formula; space group; case; method; remark; result; measured
SrLaFeTiO6; F-43m, #216; same cell size and shape as BaLaFeTiO6; SCAN; -; largest spin moment on one atom 4.117 μB; -
cobalt chloride (CoCl2); -; free-standing 2D crystal, uniaxial strain of +2% parallel to the shortest primitive vector; DFT (r2SCAN); -; largest spin moment on one atom 2.634 μB; -
Pb2CoZnSe4; P4/mmm; -; PBE+U; doubtful; largest spin moment on one atom 1.420 μB; -
NaGdSSe; R3m, #160; -; DFT (r2SCAN); -; largest spin moment on one atom 6.768 μB; -
rhombohedral bismuth ferrite; R3c, #161; (0001) biaxial strain, ε = -0.75%; DFT (PBEsol); -; "largest spin moment on one atom 3.599 μB; energy relative to the unstrained cell 1.470 meV/atom; mean in-plane stress, positive in tension -2.367 GPa"; unstrained BiFeO3 (rhombohedrally distorted perovskite, R3c): ordered moment 4.11 μB (single crystal, for Fe)
MnSbTe3; C2/m, #12; -; DFT-LDA; -; largest spin moment on one atom 3.251 μB; -
BiFe2SbO6; Cm, #8; -; PW91; -; largest spin moment on one atom 3.842 μB; -
Mo2Co intermetallic; Fm-3m, #225; under 2.5 GPa; DFT (PBEsol); "not the ground state; doubtful"; largest spin moment on one atom 0.004 μB; -
bismuth iron aluminum oxide Bi2FeAlO6; R3, #146; (11-20) biaxial strain, ε = +0.8%; DFT (PBE); -; "largest spin moment on one atom 3.929 μB; energy relative to the unstrained cell 0.635 meV/atom; mean in-plane stress, positive in tension 1.310 GPa"; -
sodium manganese zirconium fluoride NaMnZr2F11; C2/m, #12; -; PBE+U; -; largest spin moment on one atom 4.690 μB; -
kappa-phase Hf9Re4Co; -; -; DFT (PBE); -; largest spin moment on one atom 0.000 μB; -
La2NiGeO6; P4/mmm, #123; -; AM05; doubtful; largest spin moment on one atom 0.398 μB; -
manganese bismuth sulfide MnBi2S4; -; free-standing 2D crystal; DFT (PBEsol); -; largest spin moment on one atom 4.255 μB; -
MnNiGaO4; Imma; -; DFT (r2SCAN); -; largest spin moment on one atom 4.110 μB; -
LiVC2O6; R-3, #148; -; PBE+U; -; largest spin moment on one atom 1.920 μB; -
lanthanum gadolinium copper oxide LaGdCuO4; Cmcm, #63; -; hybrid DFT (HSE06); -; largest spin moment on one atom 6.853 μB; -
Gd2Ru2In3 intermetallic; Pnma, #62; -; PBE+U; -; largest spin moment on one atom 6.950 μB; -
Ti2Pb3C3Sn2; R3m; -; DFT-LDA; doubtful; largest spin moment on one atom 0.834 μB; -
TiCl3; -; sheet; hybrid DFT (HSE06); -; largest spin moment on one atom 0.881 μB; -
Mn2HgTe3; Imm2; -; r2SCAN+rVV10; not the ground state; largest spin moment on one atom 4.432 μB; -
strontium tungsten vanadium oxide Sr2WVO6; Fm-3m, #225; -; DFT (r2SCAN); -; largest spin moment on one atom 2.220 μB; -
cadmium manganese zinc sulfide CdMnZnS3; Imm2, #44; (001) biaxial strain, ε = -0.75%; DFT (PBEsol); -; "largest spin moment on one atom 3.879 μB; energy relative to the unstrained cell 0.511 meV/atom; mean in-plane stress, positive in tension -0.451 GPa"; -
gadolinium nickel arsenide Gd2Ni12As7; P-6, #174; -; PBE+U; -; largest spin moment on one atom 6.910 μB; -
Sr3B2Mn3O12; P-62m; -; DFT (r2SCAN); -; largest spin moment on one atom 2.920 μB; -
gadolinium gallium germanide Gd2Ga3Ge4; Cmce, #64; -; PBE+U; -; largest spin moment on one atom 6.930 μB; -
FeTaO4; F222; +1.6% uniaxial strain along [100], other dimensions held; DFT (PBEsol); -; "largest spin moment on one atom 3.718 μB; energy relative to the unstrained cell 3.232 meV/atom; uniaxial stress, positive in tension 5.613 GPa"; unstrained FeTaO4 (P42/mnm): ordered moment 2.96 μB (for Fe, 77 K)
KAuMnS2; I-4m2; -; DFT (PBE); not the ground state; largest spin moment on one atom 4.059 μB; -
sodium copper palladium fluoride Na4CuPdF8; P-1, #2; (100) biaxial strain, ε = -1.6%; vdW-DF-cx; -; largest spin moment on one atom 0.674 μB; -
Cs2FeGaS4; C2; +3% biaxial strain in the (001) plane; DFT-LDA; -; "largest spin moment on one atom 3.313 μB; energy relative to the unstrained cell 5.090 meV/atom; mean in-plane stress, positive in tension 1.002 GPa"; -
titanium vanadium oxide Ti3VO8; P-4m2, #115; [001] axis strained by +1.6%, remaining dimensions unchanged; DFT (PBE); -; "largest spin moment on one atom 0.973 μB; energy relative to the unstrained cell 1.447 meV/atom; uniaxial stress, positive in tension 2.803 GPa"; -
Sr2Ca2V3O10; I4/mmm; -; DFT (r2SCAN); -; largest spin moment on one atom 1.030 μB; -
magnesium chromite (MgCr2O4); Cmc2_1, #36; -; DFT (PBE); -; largest spin moment on one atom 2.290 μB; MgCr2O4 (phase not stated): ordered moment 2.63 μB (for Cr, 4.2 K)